Simulation summary

Calculations on niobium(IV) oxide (NbO₂) (P6₃/mmc) (spin-restricted) with r2SCAN yield a ρ of 5.47 g cm⁻³, an E_coh of 6.45 eV/atom and a density of states at the Fermi level of 0.71 per eV per atom. As measured, NbO2 (tetragonal, I41/a) has a density of 5.9 g/cm³ (theoretical density) and a cohesive energy of 6.9272 eV per atom (0 K).
Calculations on KNdTe₄ (P4/nbm) with PBE (remark: 4f levels left out) yield a calculated direct gap Eg^dir of 0.99 eV.
Calculations on Ca3Ru6B5 (P-6m2) with r2SCAN yield a ρ of 6.70 g cm⁻³, an E_coh of 5.67 eV/atom and a density of states at the Fermi level of 0.53 per eV per atom.
Calculations on Cr₂SbAsO₆ (R3) with r2SCAN yield an atomic volume of 14.3 Å3/atom.
With r2SCAN+U, we obtain for MoO(OH) (R3m) a ρ of 5.10 g cm⁻³ and a formation energy ΔEcp relative to the most competing phases of -12 meV per atom.
With r2SCAN, we obtain for CsYCd₂Se₄ (P3m1) a ρ of 5.14 g cm⁻³, a formation energy ΔEcp relative to the most competing phases of 20 meV per atom and an E_coh of 3.52 eV/atom.
Calculations on Cs2Cu3Zn3Se6 (R32) with r2SCAN+rVV10 yield a Se p contribution to the DOS at the Fermi level of 61 %.
Calculations on KCu₃S₂ (P-3m1) with HSE06 yield an atomic volume of 25.0 Å3/atom. Experimentally, KCu3S2 (C2/m) has a volume of 18.23 Å³/atom (diffraction).
With r2SCAN+U, we obtain for KFe₃O₆ (C2/m) (remark: the magnetic order is undecided) a highest magnetic moment on any atom of 3.95 Bohr magnetons, a saturation magnetisation μ_0M_s of 0.00 T and a ferromagnetic stabilization energy relative to the lowest competing magnetic order of -29 meV per magnetic atom.
With r2SCAN+rVV10, we obtain for LiAgIn2Po4 (Pc) an atomic volume of 36.1 Å3/atom.
With r2SCAN+U, we obtain for K2CoF6 (Fm-3m) a magnetization M of 0.56 μB per atom.
With r2SCAN, we obtain for CsFeH₃ (Pm-3m) a magnetization M of 0.00 μB per atom.
With r2SCAN+rVV10, we obtain for PaOF₃ (P3) an atomic volume of 19.6 Å3/atom.
Calculations on a CsCl-type ruthenium monoaluminide(210) slab with r2SCAN yield a work function of 4.36 eV.
With r2SCAN, we obtain for wurtzstannite copper iron tin sulphide a calculated direct gap Eg^dir of 0.62 eV. In the lab, Cu2FeSnS4 (I-42m) shows a band gap of 1.3 eV.
Calculations on Cr3F7 (C2/c) with r2SCAN+U yield a ΔEf of -2.81 eV/atom.